Calculations on GaBP2 in P3m1 (+2% biaxial strain in the (0001) plane) with DFT-PBEsol yield an a of 3.557 Å, a unit cell dimension c of 5.876 Å, a density ρ of 3.675 g/cm³, a mean NN distance of 2.090 Å, a smallest first-neighbour distance of phosphorus of 1.976 Å and a largest P–ligand distance in the first coordination shell of 2.338 Å.
With optB86b-vdW, we obtain for zinc-blende AlP in F-43m (at 3 GPa) an atomic volume of 20.0 Å3/atom.
Calculations on MoRhAl2 in P4/mmm with DFT-r2SCAN yield a single-crystal elastic constant C13 of 137.1 GPa, a single-crystal elastic constant C33 of 331.7 GPa, a single-crystal elastic constant C44 of 115.5 GPa, a Poisson's ratio (Voigt–Reuss–Hill average) of 0.278, an aggregate compressional wave velocity V_P of 6.652 km/s and a transverse sound velocity v_t of the polycrystalline aggregate of 3.689 km/s.
With DFT-r2SCAN, we obtain for TlYTe2 in R-3m (remark: doubtful: it includes the strain energy of another functional's geometry) a formation energy of -1.25 eV atom⁻¹.
Calculations on BaLi5 in P6/mmm with MACE-MPA-0 (machine-learned potential) (remark: without LO-TO splitting) yield a highest optical phonon frequency at Γ of 337 cm^-1.
With PBE+SOC, we obtain for ZnO in F-43m an atomic volume of 12.4 Å3/atom. In the lab, ZnO (P63mc) shows a volume of 11.90 Å³/atom (298 K, diffraction).
Calculations on ordered Ge0.5Si0.5C in R3m with DFT-r2SCAN yield an atomic volume of 11.6 Å3/atom.
With MS2, we obtain for In4P3Sb in P-43m a CBM effective mass of 0.04 m₀.